First-principles data

Cu2Sr3O4 [Cmcm]
functional: r2SCAN
density: 5.62 g/cm³
energy relative to competing phases: 34 meV atom⁻¹
E_coh: 4.90 eV atom⁻¹
DOS at the Fermi level: 0.08 per eV per atom

elemental boron [C2], without spin polarization
functional: r2SCAN
average volume per atom: 7.5 Å3/atom
expt.: B (R-3m): volume = 7.32 Å³/atom (diffraction)

K2I3Cl [R-3m]
functional: GW (G0W0 from HSE06)
calculated electronic band gap: 4.16 eV

In2NiSrO5 [Pbam]
functional: r2SCAN+U
density: 6.66 g/cm³

SnAl2ZnO5 [Pca21]
functional: r2SCAN+rVV10
calculated electronic band gap: 2.63 eV

Pd2CoTe2 [P321]
functional: r2SCAN
net magnetic moment μ: 0.00 μB per atom

Sc3InSe4 [R-3m]
functional: r2SCAN+rVV10
formation enthalpy: -1.60 eV atom⁻¹

MnCaN2 [Fdd2], double counting: following, bands: pbesol, kelvin: 600
functional: PBEsol+DMFT at 600 K, paramagnetic
Eg (DMFT, paramagnetic): 0.0 eV
long-lived local magnetic moment (DMFT): 2.69 μ_B
instantaneous local moment from dynamical mean-field theory: 3.05 μ_B

Cu2AsF [P21]
functional: r2SCAN+rVV10
formation enthalpy: -0.72 eV atom⁻¹

C5HB2N2 [R-3m]
functional: diffusion Monte Carlo on cohesion (with LDA's fixed nodes, against r2SCAN+rVV10)
diffusion Monte Carlo correction to the cohesive energy: -0.04 eV atom⁻¹

Nb5Mg3Ca [P21/m]
functional: r2SCAN
density: 4.97 g/cm³
energy relative to competing phases: 62 meV atom⁻¹
E_coh: 4.36 eV atom⁻¹
DOS at the Fermi level: 0.94 per eV per atom

Th4ScCoPd14 [C2/m], double counting: fixed, bands: pbesol, kelvin: 600
functional: PBEsol+DMFT at 600 K with a fixed double counting
share of the density of states projected onto magnetic ions at the poorer gap edge in dynamical mean-field theory (0 if there is no gap or a wide band sets it): 0.00 %

GaBeAsTe [R3m]
functional: HSE06
net magnetic moment μ: 0.00 μB per atom

(0001) Zr3CsF13 surface [R-3m]
functional: r2SCAN+rVV10
E_surf: 0.25 J m-2

MnTiH [P4/nmm]
functional: r2SCAN
formation enthalpy: -0.28 eV atom⁻¹

CoAlB3O8H [Pna21]
functional: r2SCAN
modulus of elasticity in shear: 18 GPa
Young's modulus of elasticity: 45 GPa